SbFeO3 (space group Pm) by LAK (remark: not the ground state; doubtful) → conduction-band effective mass 1.97 m_e
Ca2Nb2O7 (space group C2/m) by vdW-DF-cx → calculated electronic band gap 4.0 eV [experiment: Ca2Nb2O7 (phase not stated): band gap = 4.3 eV (powder)]
BeCdPb2Bi4 (space group I-4) by PET-OMat-S (machine-learned potential) → bulk elastic modulus 32 GPa
MoZr2N (space group C2/m) by N12 → calculated electronic band gap 0.0 eV
Cd5PbSSe5 (space group R3) by r2SCAN0 → mean atomic volume 29 Å³ per atom
TaNbP2 (space group Pmm2) by PET-OMat-S (machine-learned potential) → mean atomic volume 16 Å³ per atom
GaAl2P2As (space group P3m1), uniaxially strained by -1% along [11-20] by ωB97X → calculated direct band gap 7.130 eV
InGaO3 II, uniaxially strained by -2.25% along [11-20] by r2SCAN+D4 → mean atomic volume 11 Å³ per atom [experiment: unstrained InGaO3 (P63/mmc): volume = 11.42 Å³/atom (diffraction)]
ordered Ge0.25Si0.75 (space group R-3), +0.5% biaxial strain parallel to (0001) by r2SCAN → strain energy per atom 0.541 meV atom⁻¹, average of the two in-plane principal stresses (tension taken as positive) 0.935 GPa
Zn5In2S8 (space group I-4m2) by PBEsol → bulk elastic modulus 58 GPa
Sr2IrRuFe2Ge4 (space group C222) by MACE-MPA-0 (machine-learned potential) → enthalpy of formation -0.4 eV atom⁻¹
AlB2 (space group P6/mmm) by r2SCAN+SOC → density of states within about 0.4 eV of the Fermi energy 0.117 states/eV per atom
V3Zn6AlGa2 (space group C2/m) by PET-OMat-S (machine-learned potential) → bulk elastic modulus 113 GPa
ScGa4N5 (space group I4/m) by M05-2X → calculated direct band gap 6.426 eV
Cs3KAu2AsP (space group Pm) by r2SCAN (remark: doubtful) → mean high-frequency relative permittivity 6.273, isotropically averaged refractive index n(λ → ∞) 2.505
ordered ZnGa0.5Al0.5 (space group C2/m) by mBEEF → density of states within about 0.2 eV of the Fermi energy 0.301 states/eV per atom, mean Fermi speed 13.84 10⁵ m/s
Rb2TeBr6 (space group I4/m) by r2SCAN → mean high-frequency relative permittivity 3.735, isotropically averaged refractive index n(λ → ∞) 1.933, double refraction (n_e − n_o) -0.008
wurtzite BeTe (space group P6_3mc), +0.75% biaxial strain parallel to (11-20) by r2SCAN → lowest Γ-point phonon frequency excluding acoustic modes (imaginary reported as negative) 70.09 cm^-1, lattice thermal conductivity at room temperature, averaged over x, y and z 57.81 W m⁻¹ K⁻¹, lattice thermal conductivity perpendicular to the c axis at room temperature 58.22 W m⁻¹ K⁻¹, lattice contribution to the c-axis thermal conductivity at room temperature 57.01 W m⁻¹ K⁻¹, Tr(κ_L)/3 at room temperature with zero isotopic mass variance 111.4 W m⁻¹ K⁻¹
Li5NBr2 (space group Immm), at 8 GPa by PBEsol → calculated direct band gap 2.362 eV
Cr3Ir (space group Pm-3n) by SevenNet-0 (machine-learned potential) → lowest Γ-point phonon frequency excluding acoustic modes (imaginary reported as negative) 78.64 cm^-1
InAlO3 (space group C2/m) by r2SCAN+D3(BJ) → average distance from the O site to its first coordination shell 1.997 Å
NbO (space group R-3m) by LDA+SOC → mean atomic volume 10 Å³ per atom [experiment: NbO (Pm-3m): volume = 12.44 Å³/atom (diffraction)]
Ca2Rh3Co (space group R-3m) by r2SCAN → lowest Γ-point phonon frequency excluding acoustic modes (imaginary reported as negative) 90.55 cm^-1
V6WSi (space group Pm-3) by PBEsol → lowest Γ-point phonon frequency excluding acoustic modes (imaginary reported as negative) 141.1 cm^-1, total EPC strength λ 0.300, 300 K electron mean free path 3.385 nm
TaNbAu (space group P4/nmm) by HSE06 → density of states within about 0.2 eV of the Fermi energy 0.532 states/eV per atom
TiPt2Ag (space group I4/mmm) by HSE06 → elastic stiffness c13 176.2 GPa, elastic stiffness c33 311.4 GPa, elastic stiffness c44 113.0 GPa, Voigt-Reuss-Hill Poisson ratio ν_VRH 0.321, polycrystalline longitudinal sound velocity 4.712 km/s, isotropic aggregate V_S 2.422 km/s
Sc2CuIn (space group P4/mmm), at p = 1 GPa by HSE03 (remark: doubtful; without LO-TO splitting) → ω_max(Γ) 227 cm^-1
MgZnY4Sc2N2 (space group I4/mmm) by HSE12s → calculated electronic band gap 0.0 eV
Ba2MnZn2As2O2 (space group I4/mmm), +0.5% biaxial strain in the (001) plane by PET-OMat-S (machine-learned potential) → mean atomic volume 20 Å³ per atom
SrPbCdO2ICl (space group Cm) by optB88-vdW (remark: doubtful: it includes the strain energy of another functional's geometry) → enthalpy of formation -1.8 eV atom⁻¹
HfTi2S6 (space group P-31m), -0.5% biaxial strain parallel to (0001) by vdW-DF-cx (remark: doubtful: the gap is so narrow that the bands may be crossed or inverted) → calculated electronic band gap 0.0 eV
Ba2Ag (space group P-3m1) by PBEsol → lowest Γ-point phonon frequency excluding acoustic modes (imaginary reported as negative) 57.03 cm^-1, phonon-limited basal-plane resistivity at room temperature 50.77 μΩ cm, phonon contribution to the c-axis resistivity at room temperature 49.47 μΩ cm, total EPC strength λ 0.400, 300 K electron mean free path 5.142 nm